DFT results

Formula	Symmetry	System	Method	Remark	Result	measured
Zn2CoSn	P63/mmc	-	DFT-PBEsol	-	density of states within about 0.2 eV of the Fermi level 0.356 states/eV per atom; shear modulus (Hill average) 36.00 GPa; Young's modulus (Hill average) 97.71 GPa; elastic constant C11 187.4 GPa; elastic constant C12 147.3 GPa; elastic constant C13 46.87 GPa	-
Ta$_{2}$Nb$_{2}$AsN$_{3}$	Pmm2, #25	biaxially strained by -0.8% in the (001) plane	DFT-r2SCAN	-	energy relative to the unstrained cell 3.034 meV/atom; mean in-plane stress, positive in tension -4.885 GPa	-
InAl$_{3}$As$_{2}$Sb$_{2}$	R3m, #160	biaxially strained by +3% in the (0001) plane	DFT (LDA)	-	calculated smallest direct gap 0.428 eV	-
AsCrF$_{6}$	R$\bar{3}$, #148	-	DFT-PBEsol	-	net magnetic moment 0.38 μB/atom	-
Ta$_{5}$W	Cmmm, #65	-	r2SCAN-L	-	volume 17.8 Å³/atom	-
NaGeCl$_{3}$	R3c, #161	biaxially strained by +0.75% in the (0001) plane	DFT-r2SCAN	-	strain normal to the (0001) plane -0.668 %	-
RaTiO3	Pm-3m	-	DFT (LDA)	doubtful	mean electron effective mass 0.58 m_e	-
10H-SiC	P3m1, #156	ε_[0001] = -1%, uniaxial	SevenNet-l3i5 (machine-learned potential)	-	volume 10.4 Å³/atom	unstrained SiC (P3m1): volume 10.34 Å³/atom (diffraction)
Ti$_{2}$S	P6$_{3}$/mmc, #194	-	DFT-PBEsol	-	volume 15.5 Å³/atom	Ti2S (Pnnm): volume 14.72 Å³/atom (diffraction)
SSeTe2Zr2	P3m1, no. 156	-	LAK	-	density of states within about 0.2 eV of the Fermi level 0.444 states/eV per atom	-
ZrTe$_{2}$	P2$_{1}$/m, #11	-	DFT-r2SCAN	-	mean distance from the Te site to its first shell of neighbours 3.000 Å	-
KAsF$_{4}$	C2, #5	biaxially strained by +0.75% in the (001) plane	TASK	-	calculated band gap 6.21 eV	-
AuZn	P4/nmm, #129	-	DFT-HSE06	-	density of states within about 0.4 eV of the Fermi level 0.269 states/eV per atom	-
ScGeSe3	R-3	-	GW (G₀W₀@HSE06)	-	calculated band gap 2.38 eV	-
AuSb$_{2}$	Pnnm, #58	-	PET-OMAD-S (machine-learned potential)	-	lowest optical phonon at the zone centre (negative if imaginary) 37.20 cm⁻¹	-
Zr$_{7}$NbPd$_{2}$	Amm2, #38	-	DFT-PBEsol	-	calculated band gap 0.00 eV	-